First-principles data

We ran rVV10 on skippenite (Bi2Se2Te) (+1.2% uniaxial strain along [0001]) and found that its cell volume per atom is 32 A^3/atom. When unstrained Bi2Se2Te (R-3m) is measured, the volume is 29.43 Å³/atom (diffraction). When CaF2 in P42/mnm is calculated with PBEsol+U, the cell volume per atom is 16 A^3/atom. As measured, CaF2 (Fm-3m) has a volume of 13.59 Å³/atom (diffraction). When CuZnAs in P63mc is calculated with WC, the cell volume per atom is 18 A^3/atom. We ran DFT (r2SCAN) on In2BPAs2 in Imm2 and found that its cell volume per atom is 22 A^3/atom. When Sr2CaB2Se6 in C2/m is calculated with N12, the cell volume per atom is 26 A^3/atom. When SnC in R3m is calculated with hybrid DFT (HSE06), the cell volume per atom is 16 A^3/atom. We ran rVV10 on Sn4H8N2S2 in C2/c and found that its cell volume per atom is 16 A^3/atom. We ran DFT (PBEsol) on V2Au3Zn in P4/mmm (remark: not the ground state; doubtful) and found that its cell volume per atom is 15 A^3/atom. We ran DFT (PBEsol) on MgV2O4 in Cmcm (remark: not the ground state) and found that its cell volume per atom is 9 A^3/atom. As measured, MgV2O4 (Fd-3m) has a volume of 10.66 Å³/atom (diffraction). We ran DFT (r2SCAN) on MgCdHg2Se4 in Pmm2 and found that its cell volume per atom is 29 A^3/atom. We ran DFT (PBEsol) on Mg2LaTaO6 in R-3 (at 2.5 GPa) and found that its cell volume per atom is 13 A^3/atom. We ran DFT (r2SCAN) on Y8Te3 in R-3m and found that its cell volume per atom is 32 A^3/atom. We ran vdW-DF on SiTe in Cmc21 (started as Cmc21) and found that its cell volume per atom is 32 A^3/atom. We ran DFT (r2SCAN) on Cs2HfBr5I in I4mm (+2% biaxial strain in the (110) plane) and found that its cell volume per atom is 39 A^3/atom. We ran DFT (r2SCAN) on Ti2CoCuAl4 in R-3m (-1% biaxial strain in the (11-20) plane) and found that its cell volume per atom is 14 A^3/atom. We ran DFT (PBEsol) on LaNiO6I in P312 and found that its cell volume per atom is 13 A^3/atom. When PtFeNi4 in Pmmm is calculated with DFT (PBEsol), the cell volume per atom is 11 A^3/atom. We ran DFT (PBEsol) on HgCd3Se2Te2 in R3m (-2% biaxial strain in the (10-10) plane) and found that its cell volume per atom is 31 A^3/atom. When Ta2SnO6 in C2/m (-2.4% biaxial strain in the (001) plane) is calculated with MACE-MPA-0 (machine-learned potential), the cell volume per atom is 15 A^3/atom. Experiment gives unstrained Ta2SnO6 (Cc) a volume of 12.85 Å³/atom (diffraction). When Sc4FeZn3 in P4/mmm is calculated with DFT (r2SCAN), the cell volume per atom is 18 A^3/atom. We ran OFR2 on NbIr2 in P6/mmm and found that its cell volume per atom is 15 A^3/atom. When Pu in Fddd is calculated with HISS (remark: doubtful: it relaxed to a cell whose proportions differ from the given one's by over 8%), the cell volume per atom is 17 A^3/atom. Experiment gives Pu (P21/m) a volume of 20.04 Å³/atom (diffraction). When LiHg2TlSe4 in I-42m is calculated with DFT (PBEsol), the cell volume per atom is 28 A^3/atom. We ran DFT (r2SCAN) on SnGeSi6 in I-4 (+1.2% biaxial strain in the (100) plane) and found that its cell volume per atom is 22 A^3/atom.